At the DFT-r2SCAN level, AlCo2Fe2 (I4/mmm) shows a volume per atom of 11.6 Å3/atom.
According to r2SCAN+U, NiGdO2 (C2/m) has a formation enthalpy of -2.39 eV per atom.
At the G0W0 with the Wannier-Mott model (from r2SCAN) level, BeCd2O3 (Cmc21) (remark: estimated for the indirect exciton, with the direct one at 2.56 eV, and with the binding by the Wannier-Mott model) shows a theoretical optical band gap (G0W0-BSE) of 2.27 eV.
According to DD-r2SCANH with spin-orbit coupling, Pb3BaO4 (P-3m1) has a theoretical energy gap of 3.09 eV.
According to DFT-HSE06, Ca2LaTaO6 (Pc) has a theoretical minimum direct band gap of 5.92 eV and a bandgap calculated with spin–orbit coupling (SOC) of 5.73 eV.
According to r2SCAN+rVV10, CuSc2Se (Cmcm) has a ρ_calc of 5.11 g/cm³, an E_compound − E_competing phases of 20 meV per atom, a cohesive energy of the solid of 4.86 eV per atom and a Fermi-level density of states of 0.53 per eV per atom.
According to DFT-PBEsol, gamma-pentaniobium trisilicide has a volume per atom of 15.9 Å3/atom. Measurements on Nb5Si3 (I4/mcm) find a volume of 15.91 Å³/atom (diffraction).
According to DFT-r2SCAN, PtCo3Sc4 (Pmmm) has a ρ_calc of 7.09 g/cm³, an E_compound − E_competing phases of 9 meV per atom, a cohesive energy of the solid of 5.08 eV per atom and a Fermi-level density of states of 0.34 per eV per atom.
According to DFT-r2SCAN, Na2GeS3 (P21/c) has a net magnetization of 0.00 Bohr magnetons per atom.
At the DFT-r2SCAN level, rubidium tellurite (C2/m) shows a theoretical energy gap of 3.95 eV.
According to r2SCAN+D4, AlAgP2Se6 (C2) has a formation enthalpy of -0.39 eV per atom.
According to r2SCAN+rVV10, aluminium selenide (P-3m1) has a formation enthalpy of -0.91 eV per atom. In the lab, Al2Se3 (hexagonal) shows a formation enthalpy of -567 kJ/mol, or -1.18 eV/atom (298.15 K).
At the RPA, on RPBE's structures level, the (0001) surface of ScBC (P63/mmc) shows a RPA adsorption energy of CO of -1.24 eV.
According to DFT-r2SCAN, TaTi7Al16O40 (Fmm2) has a ρ_calc of 4.02 g/cm³, an E_compound − E_competing phases of 38 meV per atom, a cohesive energy of the solid of 6.57 eV per atom and a Fermi-level density of states of 0.15 per eV per atom.
At the r2SCANh level, YGa11Al4P16 (I-42m) (no spin) shows a ρ_calc of 3.63 g/cm³.
At the G0W0@r2SCAN level, tristrontium aluminate (P21) shows a theoretical G0W0 band gap of 5.67 eV. When Sr3Al2O6 (Pa-3) is measured, the band gap is 6.3 eV.
According to DFT-HSE06, Nb8SrO14 (Pbam) has a net magnetization of 0.00 Bohr magnetons per atom.
According to G0W0@r2SCAN, HgMg2S3 (Fdd2) has a theoretical difference between the direct and fundamental G0W0 band gaps without excitonic effects of 0.00 eV.
According to DFT-r2SCAN, alpha-manganese(II) molybdate (C2/m) has a net magnetization of 0.00 Bohr magnetons per atom.
According to a search for surface states (r2SCAN+rVV10), Zn2HgSe3 (Cc) (remark: may differ on a face or cut of like energy) has a theoretical band gap narrowing due to unoccupied surface states of 0.00 eV, a theoretical extent of occupied surface states into the band gap of 0.03 eV and a theoretical part of the energy gap Eg taken up by surface states of 0.03 eV.
At the r2SCAN+U level, Mn3Ga2O8 (C2/m) shows a volume per atom of 10.9 Å3/atom.
At the DFT-r2SCAN level, Al3Ta5C (P63/mcm) shows a ρ_calc of 11.95 g/cm³, an E_compound − E_competing phases of 42 meV per atom, a cohesive energy of the solid of 6.87 eV per atom and a Fermi-level density of states of 0.30 per eV per atom.
According to DFT-PBEsol, IrLa2O6 (P21/c) has a largest atomic magnetic moment of 0.97 μ_B, a μ0M of 0.00 T and an energy of the lowest non-ferromagnetic order relative to the ferromagnetic state of -57 meV per magnetic atom.
According to r2SCAN+U, a neutral Ni vacancy in O'3-NaNiO2 (C2/m) (Ni-rich) has an E_form of 5.35 eV.